Calculated properties

Q: What does EV93 give for InCu3Ga4O8 in Pmm2?
A: The calculated HOMO-LUMO energy gap ΔEHL is 0.000 eV.

Q: What does GGA-PBEsol give for cadmium(II) selenide(001) in P4_2/mnm (6.5 Å thick)?
A: The conduction band minimum below the vacuum level is 4.14 eV.
As measured, CdSe (P63mc) has an electron affinity of 4.87 eV (photoemission ionisation energy minus band gap).

Q: What does HSE give for HfMnIrRh(110) in F-43m (6.6 Å thick)?
A: The calculated band gap Eg is 0.00 eV.

Task: estimate the r2SCAN+rVV10 result for AgCuAl4(11-20) in P3m1 (8.5 Å thick).
Answer: vacuum work function 4.09 eV

Q: What does PBEsol+D3(BJ) give for Cs3Cl2Br(10-10) in P-3m1 (8.6 Å thick) (remark: doubtful: it includes the strain energy of another functional's geometry)?
A: The surface energy is 0.36 J/m^2.

Q: What does HISS give for Ca2PN3(001) in Cmce (16.8 Å thick) (remark: doubtful: it includes the strain energy of another functional's geometry)?
A: The surface energy is 1.27 J/m^2.

Task: estimate the GGA-PBEsol result for HfPdSi(010) in P2_1/m (5.8 Å thick).
Answer: calculated band gap Eg 0.00 eV

Task: estimate the r²SCAN result for MgPdF4(010) in Cmmm (13.3 Å thick).
Answer: average nearest-neighbor distance ⟨dNN⟩ 1.985 angstrom, vertical distance between the film's topmost and bottommost nuclei 12.22 angstrom and shortest interatomic contact 1.925 angstrom

Q: What does r²SCAN give for BaCu2P4 in Fddd?
A: The heat of formation is -0.37 eV atom⁻¹.

Task: estimate the r²SCAN result for Re_Mn in full-Heusler Co2MnGa (dopant: Re, 12.5%).
Answer: DOS within ~0.4 eV of EF 0.639 states/eV per atom, spin polarization ratio near the Fermi energy 19.33 %, net magnetic moment of the simulation cell (spin only) 33.72 Bohr magnetons and maximum spin magnetic moment on a single atom 3.144 Bohr magnetons

Task: estimate the r²SCAN result for Nb4SnSe8(001) in F-43m (10.5 Å thick).
Answer: calculated Eg^dir 0.238 eV

Task: estimate the r²SCAN result for ScCuIn in P63/mmc.
Answer: lattice parameter along the a axis 4.500 angstrom, cell parameter along the c axis 6.397 angstrom, theoretical density 6.611 g/cm^3, average nearest-neighbor distance ⟨dNN⟩ 2.749 angstrom and shortest interatomic contact 2.598 angstrom

Task: estimate the HSE result for Co3PdNi2(11-20) in P3m1 (5.1 Å thick) (remark: doubtful: it includes the strain energy of another functional's geometry).
Answer: surface energy 1.37 J/m^2

Task: estimate the LDA result for the (101) surface of Ti5GeSb2 in I4/mcm (6.9 Å film).
Answer: vacuum work function 3.93 eV

Task: estimate the r2SCAN-L result for Co_i× in CaRuCoSi2 in I-4m2 (25-atom host supercell, chemical potentials taken from the elemental phases) (remark: doubtful: it includes the strain energy of another functional's geometry).
Answer: E_form 1.87 eV

Q: What does GGA-PBEsol give for YScAl2N4(11-20) in R3m (4.7 Å thick) (remark: doubtful: the cell isn't fully relaxed)?
A: The ionisation energy is 3.84 eV.

Task: estimate the r²SCAN result for NbNi2Sn(110) in Fm-3m (13.0 Å thick).
Answer: DOS within ~0.2 eV of EF 0.543 states/eV per atom

Task: estimate the GGA-PBEsol result for Hf6VCN6 in I4/mmm.
Answer: heat of formation -1.64 eV atom⁻¹

Q: What does r²SCAN give for Ca2NiWO6(010) in P2_1/c (8.3 Å thick)?
A: The maximum spin magnetic moment on a single atom is 1.679 Bohr magnetons.

Task: estimate the r²SCAN result for N_S (5-fold site) in RhCo8S8 in I4/mmm (1/16 substitution).
Answer: energy of substitution 2.60 eV

Task: estimate the PBEsol+DMFT result for HfV6P4 in P-6m2.
Answer: largest lasting magnetic moment of any d shell in the paramagnetic regime 0.315 Bohr magnetons and maximum instantaneous local moment of a d shell 1.857 Bohr magnetons

Q: What does r²SCAN give for a neutral Te vacancy in In2SbTe in P4/mmm (32-atom cell)?
A: The average outward relaxation of the first-neighbor shell around the defect is 0.051 angstrom and the maximum host-atom displacement Δr_max is 0.058 angstrom.

Task: estimate the HSE result for Sn substituting for Si in Zr3GeSi in C2/m (1 in 6).
Answer: energy of substitution 1.25 eV

Q: What does HSEsol give for Ni3Te2Se4(110) in C2/m (14.4 Å thick) (remark: doubtful: it includes the strain energy of another functional's geometry)?
A: The surface energy is 0.82 J/m^2.

Q: What does r²SCAN give for Nb_Ta (site 1 of 2) in Ta4AlB10 in P6/mmm (dopant: Nb, 8.33%)?
A: The lattice parameter along the a axis is 3.054 angstrom, the cell parameter along the c axis is 16.78 angstrom, the ⟨d⟩ from the doped site to its 12 NNs is 2.467 angstrom and the volume change per atom is 0.111 %.

Q: What does GGA-PBEsol give for V_Pt× (next to 3 La and 6 Sn) in LaPtSn in P31m (27-atom host supercell, chemical potentials taken from the elemental phases)?
A: The E_form is 2.33 eV.

Q: What does mBEEF give for Y_Sc (6-fold site) in Sc7Cl12 in R-3 (1/14 substitution)?
A: The DOS within ~0.4 eV of EF is 0.690 states/eV per atom.

Q: What does GGA-PBEsol give for Ta2W3Mo2 in R-3m?
A: The bulk modulus B0 is 280 GPa.

Q: What does rVV10 give for Na substituting for Hf in HfTe3 in P21/m (1 in 8)?
A: The energy of substitution is 2.11 eV.

Task: estimate the GGA-PBEsol result for Pb_Bi (site 2 of 2) in barium bismuth oxide in R3 (1/8 substitution).
Answer: net magnetic moment of the simulation cell (spin only) 1 Bohr magnetons and maximum spin magnetic moment on a single atom 0.068 Bohr magnetons

Q: What does HSE give for La3ZnAl3Si2(10-10) in P-62m (6.2 Å thick)?
A: The calculated band gap Eg is 0.00 eV.

Q: What does HSE give for the (001) surface of ZrF4 in P21/c (3.8 Å film)?
A: The average nearest-neighbor distance ⟨dNN⟩ is 1.963 angstrom, the vertical distance between the film's topmost and bottommost nuclei is 3.681 angstrom and the shortest interatomic contact is 1.902 angstrom.